HSE12s gives TaBaN3 [Cmcm, No. 63] an orientationally averaged effective hole mass (harmonic average) of 0.745 m_e and a maximum zone-centre phonon frequency ω_max of the modelled cell of 1219 cm-1.

HSE06 gives FeCaS2O8 [C2/m, No. 12] an average distance from the Fe site to its 6 nearest neighbors of 2.147 Å.

PBEsol gives Al3In2Sc2N7 [R3m, No. 160] an elastic stiffness c13 of 94.46 GPa, an elastic stiffness c33 of 476.2 GPa, an elastic stiffness c44 of 127.6 GPa, a Voigt-Reuss-Hill Poisson ratio ν_VRH of 0.236, a longitudinal wave speed c_L in a polycrystal of 8.410 km s⁻¹ and a polycrystalline transverse sound velocity of 4.943 km s⁻¹.

r2SCAN gives GaAlAsBi [Pmc2_1, No. 26] a calculated density of 5.812 g/cm3, an average nearest-neighbor distance of 2.540 Å, an a-axis length of 4.240 Å, a length of lattice vector b of 7.343 Å, a lattice constant c of 6.986 Å and an average distance from the Bi site to its 4 nearest neighbors of 2.718 Å.

r2SCAN+SOC gives MgSc2Pd3 [P4/mmm] (at 5 GPa) a volume of 16.5 Å^3/atom.

HSE06 gives rubidium tin bromide (RbSnBr3) [R-3c, No. 167] a volume of 38.5 Å^3/atom.

PBEsol gives In2Au4YLa5 [I4mm, No. 107] (remark: doubtful: the average over energy may be far from the value at the Fermi level itself, and can even change the other way) a density of states within about 0.4 eV of the Fermi energy of 0.886 states/eV per atom.

PBEsol predicts that Zn2MgSe3 [Cm, No. 8] has a longitudinal wave speed c_L in a polycrystal of 4.352 km s⁻¹, a polycrystalline transverse sound velocity of 2.179 km s⁻¹ and a θ_D from the mean sound velocity of 253.8 K.

r2SCAN+D3(BJ)-ATM gives AuAg2Na3F6 [C2/m, No. 12] (+0.8% biaxial strain parallel to (001)) a relative permittivity ε_r (electronic contribution, averaged over directions) of 3.175 and an isotropically averaged refractive index n(λ → ∞) of 1.782.

MS-B86bl gives WRh4 [I4/mmm] a formation energy from the elements of -0.08 eV/atom.

SevenNet-l3i5 (machine-learned potential) predicts that LiSi2P3 [Imm2, No. 44] has a formation energy from the elements of -0.33 eV/atom.

PET-OMat-S (machine-learned potential) gives CGe2Si7 [R3m] a lowest q = 0 optical phonon frequency ν_opt (minus sign if imaginary) of 66.56 cm-1.

LDA gives PdRh2Ga3 [P4/mmm] a density of states within about 0.2 eV of the Fermi energy of 0.377 states/eV per atom.

PBEsol gives CdAu5Al [P4/mmm] a lowest q = 0 optical phonon frequency ν_opt (minus sign if imaginary) of 57.95 cm-1, a phonon resistivity ρ_ph perpendicular to c at T = 300 K of 9.041 μΩ cm, a phonon-limited electrical resistivity ρ_c at 300 K of 8.093 μΩ cm, an electron-phonon interaction constant lambda of 0.420 and an electron MFP at 300 K of 11.90 nm.

PBEsol gives Zn3Mg2STe4 [R3m, No. 160] (+1% biaxial strain parallel to (11-20)) a lowest q = 0 optical phonon frequency ν_opt (minus sign if imaginary) of 28.85 cm-1.

r2SCAN+D3(BJ) predicts that Ta2GaAlCa2O10 [C2, No. 5] has a computed minimum direct band gap of 4.402 eV.

r2SCAN0 predicts that Cd6SeTe5 [P3m1, No. 156] has a volume of 33.7 Å^3/atom.

r2SCAN gives WV4Mn [F-43m, No. 216] a volume of 13.9 Å^3/atom.

HSE06 predicts that Al3Ga2N5 [Imm2, No. 44] has a computed minimum direct band gap of 4.233 eV. In experiments on Al3Ga2N5 (alloy, P63mc), the band gap is 5.0 eV (film, 10 K, band-edge photoluminescence peak).

r2SCAN gives SnNi6Ta [P4/mmm, No. 123] (-1% biaxial strain parallel to (110)) a lowest q = 0 optical phonon frequency ν_opt (minus sign if imaginary) of 120.4 cm-1.

rVV10 gives SnCl3Br [Pmn21] a lowest q = 0 optical phonon frequency ν_opt (minus sign if imaginary) of 25.58 cm-1.

OFR2 gives Ca2AgAl7 [P-4m2] (on the lattice of La2AgAl7) a density of states within about 0.2 eV of the Fermi energy of 0.255 states/eV per atom.

MACE-MPA-0 (machine-learned potential) gives B2PN [P-4m2, No. 115] (remark: doubtful: it relaxed to a cell whose proportions differ from the given one's by over 8%; without LO-TO splitting) a top zone-centre optical mode of 607 cm-1.

optB86b-vdW predicts that Mg4RbSb3 [P4/mmm, No. 123] (at p = 4 GPa) has a computed minimum direct band gap of 0.671 eV.